DFT results

* Fr$_{2}$Sr$_{2}$BiAs in No. 51: r2SCAN+rVV10 calculated band gap 0.97 eV
* Lu2NbO5(OH) in P1: DFT-HSE06 calculated band gap 5.36 eV
* KLuZnSe3 in Cmcm: DFT-HSE06 calculated band gap 3.06 eV
* Mg$_{2}$SnS$_{4}$ in No. 121: DD-RSH-CAM with spin-orbit coupling calculated band gap 4.50 eV [lab value: Mg2SnS4 (orthorhombic, Pnma): band gap 2.05 eV (approximate)]
* Ba$_{2}$Pd$_{3}$O$_{4}$Cl$_{2}$ in No. 139: DFT-HSE06 calculated band gap 0.29 eV
* Ca$_{2}$CuO$_{2}$F$_{2}$ in No. 139: r2SCANh calculated band gap 1.77 eV
* CaAl$_{2}$Se$_{4}$ in No. 166: DFT-HSE06 calculated band gap 1.68 eV
* CsRbPa$_{2}$Se$_{6}$ in No. 38: r2SCANh calculated band gap 2.00 eV
* K$_{2}$TiS$_{3}$ in No. 63: r2SCAN+rVV10 calculated band gap 1.36 eV
* Li$_{2}$IBr in No. 166: DFT-HSE06 calculated band gap 4.67 eV
* Cd$_{2}$(CN$_{2}$)F$_{2}$ in No. 10: DFT-HSE06 calculated band gap 3.28 eV
* LiBi$_{3}$O$_{6}$ in No. 146: DFT-HSE06 calculated band gap 1.66 eV
* PrAlSi2 in P-3m1: DFT-r2SCAN (remark: 4f levels left out) calculated band gap 0.00 eV
* ScAu$_{2}$Cd in No. 225: DFT-r2SCAN calculated band gap 0.00 eV
* Ga(IO3)3 in P63: DD-r2SCANH with spin-orbit coupling calculated band gap 5.97 eV [lab value: optical gap 3.94 eV (at an unstated temperature, by optical measurement)]
* CsBa2TaNb2O8S2 in P4/mmm: DFT-PBE calculated band gap 1.52 eV
* KBaFeRhO$_{6}$ in No. 216: r2SCAN+U calculated band gap 0.33 eV
* Cs$_{3}$RbAu$_{4}$ in No. 164: HSEsol calculated band gap 0.00 eV
* Ba$_{4}$Bi$_{2}$Te in No. 139: DFT-HSE06 calculated band gap 0.34 eV
* chalcopyrite ZnGeP2 in I-42d: DFT-r2SCAN calculated band gap 1.43 eV [lab value: band gap 2.2 eV]
* CsLu$_{2}$BiSe$_{6}$ in No. 8: HSE06+D3 calculated band gap 2.01 eV
* Li$_{2}$GeC$_{3}$Br$_{4}$ in No. 164: r2SCAN+rVV10 calculated band gap 0.00 eV
* MgIn$_{2}$Po$_{4}$ in No. 82: DFT-HSE06 calculated band gap 0.90 eV
* SnBrCl in No. 62: r2SCAN+rVV10 calculated band gap 2.92 eV